Calculated properties

r²SCAN gives 6H-BaTcO3 (space group P63/mmc) a cell volume per atom of 13.6 Å³/atom.
r²SCAN+rVV10 predicts that Bi<sub>2</sub>Au<sub>2</sub>Ca<sub>3</sub> (space group Immm) has a cell volume per atom of 28.1 Å³/atom.
r²SCAN predicts that orthorhombic HfCaO<sub>3</sub> has a cell volume per atom of 12.7 Å³/atom.
r²SCANh predicts that Ti<sub>16</sub>PbCa<sub>7</sub>O<sub>40</sub> (space group Fmm2) has a cell volume per atom of 12.8 Å³/atom.
r²SCAN predicts that OsGa<sub>15</sub>Cu<sub>16</sub>Se<sub>24</sub>S<sub>8</sub> (space group P1) has a cell volume per atom of 20.9 Å³/atom.
r²SCAN gives Mn<sub>4</sub>TcGe<sub>3</sub> (space group P-31m) a cell volume per atom of 14.6 Å³/atom.
r²SCAN+U predicts that Ba2GdCu3O7 (space group Pmmm) has a cell volume per atom of 13.5 Å³/atom.
r²SCAN predicts that VSb<sub>2</sub> (space group I4/mcm) has a cell volume per atom of 21.4 Å³/atom. In the lab, it shows a volume of 20.18 Å³/atom (293 K, diffraction).